Benchmark for Rb4Hf3S14 (C2/c)

Volume
- experiment: 26.11 Å³/atom (153 K, diffraction)
- calculated, r2SCAN+rVV10: 26.08 Å³/atom